{"formula": "ordered K0.5Li0.5O", "sg": "P6_3/mmc", "xc": "r2SCAN", "electron effective mass m* [m0]": 0.55}
{"formula": "Ir1 Li1 Te2", "sg": "R-3m", "xc": "RPA@r²SCAN", "ΔHf [eV atom⁻¹]": -0.49}
{"formula": "Cs1 I3 Zn1", "sg": "Cmc2_1", "xc": "r2SCAN", "longest center-to-vertex distance in the Zn coordination polyhedron [Å]": 2.692}
{"formula": "ordered Ge0.25Si0.75", "sg": "R3m", "xc": "BLYP", "average volume per atom [Å^3/atom]": 22.2}
{"formula": "Au2 B1 O4 Sc1", "sg": "I-4", "xc": "PBEsol", "average volume per atom [Å^3/atom]": 12.0}
{"formula": "Ga3 Ge2 Ni1 Sc3", "sg": "P-62m", "xc": "r2SCAN", "average volume per atom [Å^3/atom]": 16.8}
{"formula": "Al1 Cu2 Ga1 O1 Se3", "sg": "P1", "xc": "r²SCANh", "average volume per atom [Å^3/atom]": 18.6}
{"formula": "BaSiF6", "sg": "Fm-3m", "xc": "PBEsol", "average volume per atom [Å^3/atom]": 19.3, "experimental value": "BaSiF6 (R-3m): volume = 13.08 Å³/atom (diffraction)"}